According to r2SCAN+D3(BJ), Hf3 Se5 Te3 Ti1 (P3m1) has a lattice parameter along the a axis of 3.771 angstrom and a length of lattice vector c of 25.67 angstrom.

According to HSE06, a sheet of BiIn3Te6 has a VBM depth below vacuum of 4.79 eV.

According to r2SCAN+rVV10, an Ag substitutional on Pd in In4 Pd1 Sr1 (P21/m) (1 out of 4) has a DOS within ~0.4 eV of EF of 0.345 states/eV per atom.

At the LDA level, the F1 O1 V1(1 0 0) surface (Pnma) (10.5 Å thick film) (remark: doubtful: it includes the strain energy of another functional's geometry) shows a γ_surf of 1.06 J/m^2.

At the r2SCAN+SOC level, Hf2 Mo1 Si2 Ta1 (Pmn21) (remark: doubtful: it includes the strain energy of another functional's geometry) shows a formation enthalpy of -0.78 eV per atom.

According to HISS, the Cd1 Se4 Sn3(10-10) surface (R-3m) (3.6 Å thick film) has a calculated direct gap Eg,dir of 0.658 eV.

According to GGA-PBEsol, Fe2 Ru2 V3 (R-3m) has a K0 of 208 GPa.

At the HSE06 level, a neutral In interstitial in In5As2Sb3 (C2/m) (30-atom cell) shows a DOS within ~0.4 eV of EF of 0.377 states/eV per atom.

At the MACE-MPA-0 (machine-learned potential) level, Ca2 Mg1 Rh3 (P63/mmc) shows a G_VRH of 30.49 GPa, an aggregate Young's modulus Y (VRH) of 81.58 GPa, an elastic modulus C11 of 139.8 GPa, an elastic modulus C12 of 68.54 GPa, an elastic modulus C13 of 52.13 GPa and an elastic modulus C33 of 131.9 GPa.

At the HSE06 level, the Mn1 Nb2 Ta2(0 0 1) surface (I4/mmm) (8.1 Å thick film) shows a calculated band gap Eg of 0.00 eV.

According to PET-OMAD-S (machine-learned potential), Ag1 In1 Se4 Sn1 (Imma) has a K0 of 58 GPa.

According to rVV10, O8 W2 Zr1 (P-3m1) (remark: without LO-TO splitting) has a top zone-centre optical mode of 1002 cm⁻¹. Experiment gives O8 W2 Zr1 (P213) a highest zone-centre phonon of 1030 cm⁻¹ (powder, 298 K, Raman).

According to PET-OMAD-S (machine-learned potential), the Cu1 Hf4 Zn3(1 1 0) surface (P4/mmm) (6.8 Å thick film) has a γ_surf of 1.88 J/m^2.

According to r2SCAN+SOC, C1 Mo1 V1 (Pca21) has a DOS within ~0.4 eV of EF of 0.535 states/eV per atom.

At the TASK level, a neutral Ti vacancy defect (site 1 of 3) in C8 Si5 Ti3 (Pm) (32 atoms per supercell) shows a calculated widest gap in the density of states around EF of 0.511 eV and a calculated electronic gap between occupied and empty levels of 0.511 eV.

At the rev-vdW-DF2 level, the (100) surface of tetragonal zircon BiVO4 (I41/amd) (11.0 Å film) shows a VBM depth below vacuum of 7.65 eV.

At the GGA-PBEsol level, neutral interstitial O in La1 O3 Ti1 (R-3c) (30 atoms per supercell) shows a DOS within ~0.4 eV of EF of 0.358 states/eV per atom.

According to vdW-DF3-opt1, Al2 Co1 Cu3 Ti2 (Pm) has a DOS within ~0.4 eV of EF of 0.703 states/eV per atom.

According to LDA, a thin (110)-oriented layer of Cl6 Cs2 Fe1 Li1 (about 14 Å thick, with iodine in place of the outermost chlorine) has a total magnetic moment per atom of 0.47 μ_B/atom.

According to LDA, an In substitutional on Mg in Mg1 Sn1 Ti2 (P4/mmm) (1 out of 8) has a DOS within ~0.4 eV of EF of 1.040 states/eV per atom.

At the PET-OMAD-S (machine-learned potential) level, Cd2 K1 Na1 Sb2 (P-3m1) shows an elastic modulus C44 of 11.33 GPa, a polycrystalline Poisson's ratio ν (Hill average) of 0.263, a polycrystalline longitudinal sound velocity of 2.830 km/s, a transverse elastic wave velocity in the polycrystal of 1.606 km/s and a Debye characteristic temperature from elastic data of 173.0 K.

At the MS2 level, Bi substituting for Sb in Mg2InSbO6 (R3) (25% Bi) shows a calculated widest gap in the density of states around EF of 2.343 eV and a calculated electronic gap between occupied and empty levels of 2.343 eV.

At the GGA-PBEsol level, a neutral As vacancy (3-fold site) in CsMgInAs2 (C2/m) (30-atom cell) shows a calculated widest gap in the density of states around EF of 0.348 eV and a calculated electronic gap between occupied and empty levels of 0.000 eV.

At the PBEsol+SOC level, the (10-10) surface of CoAg2Cu3 (P-3m1) (9.2 Å film) (remark: doubtful: it includes the strain energy of another functional's geometry) shows a γ_surf of 1.28 J/m^2.